Calculated properties

Formula	Space group	Functional	Result	expt.
tetragonal Mo2N	-	DFT (r2SCAN)	formation energy -0.3 eV/atom	formation enthalpy -69.61 kJ/mol (powder, 298 K, combustion calorimetry)
Zn5TeS4	I-4, No. 82	hybrid DFT (HSE06)	computed least direct gap 2.96 eV; computed band gap with spin-orbit coupling 2.84 eV	-
Ba3Ir2O9	R-3c	hybrid DFT (HSE06)	computed band gap 2.4 eV	-
BaCdSiTe4	P4/nbm	r²SCAN+rVV10	shear modulus 11 GPa; Young's modulus 27 GPa	-
Bi4GaTi3Cs	P6/mmm, No. 191	r²SCAN+rVV10	shear modulus 18 GPa; Young's modulus 45 GPa	-
BiIn3Rh4	Im-3m, No. 229	r²SCAN+rVV10	volume 17 Å³/atom	-
Tl2Ge6S7	Cm, No. 8	vdW-DF3-opt2	computed excess of a free layer's least direct gap over its band gap 0.08 eV; depth of a free layer's highest filled level below the vacuum's 3.79 eV; step in the vacuum level across a free layer 0.17 eV; computed excess of a free layer's band gap over the crystal's 0.26 eV; net moment of a free layer 0 μB per nm²	-
SnMg2P2Te	I-4m2, No. 119	hybrid DFT (HSE06)	computed least direct gap 1.51 eV; computed band gap with spin-orbit coupling 1.33 eV	-